First-principles data

LiAs<sub>5</sub>O<sub>12</sub> (P2<sub>1</sub>/m) by PBEsol → average volume per atom 11 Å³ per atom
MnSe (P6<sub>4</sub>22) by r2SCAN → average volume per atom 22 Å³ per atom [experiment: MnSe (P63mc): volume 24.70 Å³/atom (diffraction)]
Mo<sub>3</sub>AlSi<sub>5</sub> (I4mm), spin polarization neglected by r2SCAN → average volume per atom 14 Å³ per atom
CoSnC<sub>4</sub>O<sub>4</sub>Cl<sub>3</sub> (R3) by r2SCAN+rVV10 → average volume per atom 19 Å³ per atom
CrFe3B2 (Fmm2) by PBEsol → average volume per atom 9 Å³ per atom
Co<sub>2</sub>Al<sub>2</sub>Cr<sub>7</sub>S<sub>16</sub> (R3m) by r2SCAN → average volume per atom 18 Å³ per atom
Be<sub>3</sub>N<sub>2</sub> (P-4m2) by r2SCAN+rVV10 → average volume per atom 7 Å³ per atom [experiment: Be3N2 (Ia-3): volume 6.75 Å³/atom (diffraction)]
Li<sub>3</sub>Tl<sub>3</sub>Gd<sub>2</sub>F<sub>12</sub> (P1) by r2SCAN+rVV10 → average volume per atom 15 Å³ per atom
Ba<sub>2</sub>MnRhO<sub>6</sub> (P-3m1) by r2SCAN+U → average volume per atom 14 Å³ per atom
Li<sub>2</sub>WO<sub>4</sub> (P2<sub>1</sub>/c) by HSE06 → average volume per atom 14 Å³ per atom [experiment: Li2WO4 (C2/c): volume 10.36 Å³/atom (diffraction)]
BaCaMg<sub>2</sub> (P4/mmm) by r2SCAN → average volume per atom 36 Å³ per atom
LaAuIn (P-62m) by r2SCAN → average volume per atom 25 Å³ per atom [experiment: volume 24.79 Å³/atom (diffraction)]
Tl<sub>2</sub>AgMoF<sub>6</sub> (Fm-3m) by r2SCAN+U → average volume per atom 17 Å³ per atom
Cs<sub>3</sub>LaBi<sub>2</sub> (Ibam) by r2SCAN → average volume per atom 57 Å³ per atom
Te4I2Br2 (Cm) by r2SCAN+rVV10 → average volume per atom 37 Å³ per atom
LiTi<sub>2</sub>N<sub>3</sub> (Cmcm) by PBE → average volume per atom 11 Å³ per atom